First-principles data

At the DFT (PBEsol) level, MgReS4 (space group P2/m, monoclinic) shows an atomic volume of 17.4 A^3/atom.

At the rev-vdW-DF2 level, Bi2GeSb2Te7 (space group P3m1, trigonal) ((0001) biaxial strain, ε_∥ = +2%, ε_⊥ = 0) (remark: doubtful: the gap is so narrow that the bands may be inverted) shows a m_h* (harmonic average over directions) of 0.088 mₑ.

According to DFT (PBE), LaMg4Si3 (space group P4/mmm, tetragonal) has a density of electronic states g(E) within roughly 0.2 eV on either side of the Fermi level of 0.301 states/eV per atom.

At the PET-OMAD-S (machine-learned potential) level, W5MoN6 (space group Imm2) (+4.5% biaxial strain in the (001) plane) shows an E_strain of 75.95 meV per atom and an average of the two in-plane principal stresses (tension taken as positive) of 26.49 GPa.

At the HSEsol level, FeNiF4 (space group Cmmm) (remark: doubtful: the step to a band edge, which was taken from another method's bands, may not hold here) shows a calculated band gap of 2.45 eV.

At the DFT (PBE) level, ScGaAl2N4 (space group P-42m) (at 10 GPa) shows an atomic volume of 11.4 A^3/atom.

According to DFT (PBE), Cd3SSeTe (space group Cm, monoclinic) has a calculated min. direct gap of 0.416 eV.

At the SevenNet-l3i5+D3(BJ) (machine-learned potential) level, beta-NaFeO2-type InLiSe2 shows an atomic volume of 25.8 A^3/atom.

At the HSE06 hybrid DFT level, SnSi5 (space group P3m1) (+1.2% shear strain between [0001] and [11-20]) shows a calculated band gap of 0.53 eV.

According to r2SCAN meta-GGA, rock-salt CdSe has a v_L (polycrystal) of 4.073 km s⁻¹, an aggregate shear-wave velocity V_S of 2.184 km s⁻¹ and a Debye temperature from elastic constants of 255.0 K. Experimentally, CdSe (P63mc) has a longitudinal speed of sound of 3.86 km/s (300 K), a transverse speed of sound of 1.59 km/s and a Debye temperature of 181 K.

At the DFT (PBEsol) level, C2HfSi (space group P63mc, hexagonal) shows an atomic volume of 13.0 A^3/atom.

At the HSE06@PBE level, Cd3H4O5 (space group P-3m1, trigonal) shows a calculated band gap of 2.26 eV.

According to optB88-vdW, 3C-SiC (space group F-43m) has an atomic volume of 10.5 A^3/atom. Measurements on it find a volume of 10.35 Å³/atom (diffraction).

According to SevenNet-0 (machine-learned potential), C3Ge2Si5 (space group I-4m2, tetragonal) (+1.5% isotropic strain within the (001) plane) (remark: doubtful: it relaxed to a cell whose proportions differ from the given one's by over 8%) has an E_strain of 3.194 meV per atom and an average of the two in-plane principal stresses (tension taken as positive) of 2.412 GPa.

According to SCAN, Mo2TaW (space group P2/m, monoclinic) (+2% isotropic strain within the (001) plane) has a density of electronic states g(E) within roughly 0.2 eV on either side of the Fermi level of 0.400 states/eV per atom and a ⟨v_F⟩ of 7.455 10⁵ m/s.

At the GW (G₀W₀@LDA) level, InP (-1% isotropic strain within the (001) plane) shows a calculated min. direct gap of 1.292 eV. As measured, unstrained InP (sphalerite, F-43m) has a band gap of 1.35 eV (at Γ).

At the DFT (PBEsol) level, MgS3Zn2 (space group P3m1, trigonal) shows an ε(0) of 8.3.

According to DFT (PBEsol), a sheet of MoVSe4 has an average nearest-neighbor distance ⟨d_NN⟩ of 2.474 Å, a z_max − z_min of the atomic positions of 3.324 Å, a lattice parameter along the a axis of 3.267 Å, a unit-cell edge length b of 5.661 Å and a Se-site bond length averaged over the 3 nearest neighbours of 2.491 Å.

At the DFT (PBEsol) level, MnS5Zn4 (space group P3m1, trigonal) ((11-20) biaxial strain, ε_∥ = -2.4%, ε_⊥ = 0) shows a calculated band gap of 0.15 eV.

According to r2SCAN meta-GGA, AlBiGaInSb4 (space group Aem2, orthorhombic) has an atomic volume of 34.2 A^3/atom.

At the DFT (PBE) level, CdCoO2 (space group P-4m2) (remark: not the ground state) shows a net magnetization of 0.77 μ_B/atom.

At the MACE-MPA-0 (machine-learned potential) level, HfNb5N6 (space group P-6m2) (-1.2% uniaxial strain along [11-20]) shows an atomic volume of 10.9 A^3/atom.

At the DFT (PBEsol) level, C5Si5SnV (space group Cm, monoclinic) shows an atomic volume of 11.9 A^3/atom.

At the r2SCAN meta-GGA level, cubic Br3CsSn shows a calculated band gap of 0.51 eV.

At the PET-OMat-S (machine-learned potential) level, B4CoNi3 (space group Pm, monoclinic) shows an atomic volume of 8.0 A^3/atom.

According to CHGNet 0.3.0 (machine-learned potential), Be12Pt (space group I4/mmm, tetragonal) (ε = +2.25% along [001], all other strain components zero) has a minimum optical phonon frequency ω_min at the Γ point (imaginary modes negative) of -30.52 cm^-1.

At the PET-OMat-S+D3(BJ) (machine-learned potential) level, hexagonal delafossite CuO2Sc (+2.4% isotropic strain within the (10-10) plane) shows an E_strain of 14.39 meV per atom and an average of the two in-plane principal stresses (tension taken as positive) of 7.361 GPa.

At the GLLB-SC level, ordered Ba0.5Sr0.5HfO3 (space group P4/mmm, tetragonal) (uniaxial [110] strain of +2.4%) (remark: doubtful) shows a m_h* (harmonic average over directions) of 1.500 mₑ.

At the SevenNet-l3i5 (machine-learned potential) level, N6Nb5 (space group P63/mcm, hexagonal) shows a formation energy of -1.05 eV/atom.

According to GFN1-xTB (tight binding), PbSi6Sn (space group R3m, rhombohedral) has an incompressibility of 46 GPa.

According to GW (G₀W₀@PBE), SiO2 (space group Fd-3m) (+1% biaxial strain in the (111) plane) has a calculated min. direct gap of 8.428 eV. When unstrained SiO2 (P42/mnm) is measured, the optical gap is 8.75 eV (single crystal, 290 K, optical absorption threshold).

According to GFN1-xTB (tight binding), ordered Ga0.75Al0.25N (space group Pm, monoclinic) has an atomic volume of 12.8 A^3/atom.